First-principles data

LiBa2ReO6 in #225, at the lattice parameters of LiSr2ReO6
functional: MACE-MPA-0 (machine-learned potential)
shear modulus (Hill average): 58.42 GPa
Young's modulus (Hill average): 153.9 GPa
elastic constant C11: 191.9 GPa
elastic constant C12: 114.4 GPa
elastic constant C44: 76.92 GPa
Poisson's ratio (Hill average): 0.317

bcc Ba
functional: PBE
density of states within about 0.2 eV of the Fermi level: 1.257 states/eV per atom
mean Fermi velocity: 3.738 10⁵ m/s
shear modulus (Hill average): 5.77 GPa
Young's modulus (Hill average): 14.24 GPa
elastic constant C11: 12.01 GPa
elastic constant C12: 7.35 GPa
expt.: shear modulus 4.9 GPa (bcc), Young's modulus 13 GPa (bcc), C11 12.6 GPa (single crystal), C12 8 GPa (single crystal)

InTaC2 in #186
functional: PBEsol
formation energy: 0.53 eV per atom

GeSiO4 in P21/c, +1% uniaxial strain along [010]
functional: PBEsol
lattice constant a: 5.102 Å
lattice constant b: 4.365 Å
lattice constant c: 5.101 Å
density: 5.266 g/cm³
mean distance to the nearest neighbour: 1.786 Å
shortest distance from Ge to its first shell of neighbours: 1.863 Å

Ru3Co5 in #25, under biaxial strain of +1.5% in the (010) plane
functional: LDA
density of states within about 0.2 eV of the Fermi level: 1.544 states/eV per atom
energy relative to the unstrained cell: 9.996 meV/atom
mean in-plane stress, positive in tension: 9.508 GPa

GeTiO3 in #221
functional: revPBE
electron effective mass: 0.29 electron masses

InGa3Se4 in #8, (100) in-plane biaxial strain of +1.6%, no out-of-plane cell relaxation
functional: r2SCAN+D3(BJ)
electron effective mass: 0.13 electron masses

GaAl2P3 in #164
functional: PBE
calculated band gap: 0.00 eV

HfNbN2 in #187, (0001) in-plane biaxial strain of +1.5%, no out-of-plane cell relaxation
functional: PBE
density of states within about 0.2 eV of the Fermi level: 0.392 states/eV per atom
mean Fermi velocity: 4.282 10⁵ m/s
energy relative to the unstrained cell: 10.51 meV/atom
mean in-plane stress, positive in tension: 9.736 GPa

ZrO2 in #29, under biaxial strain of +3% in the (100) plane
functional: PBE
volume: 12.1 Å³ per atom
expt.: unstrained ZrO2 (Pca21): volume 11.28 Å³/atom (diffraction)

wurtzite MgTe, under biaxial strain of -1% in the (0001) plane
functional: PBE
lowest optical phonon at the zone centre (negative if imaginary): 38.46 cm⁻¹
mean electronic relative permittivity: 5.547
long-wavelength refractive index (mean over directions): 2.355
birefringence (extraordinary less ordinary index): 0.027

WS2, 2D slab, biaxially strained in plane by +2%
functional: PBE
electron affinity: 4.23 eV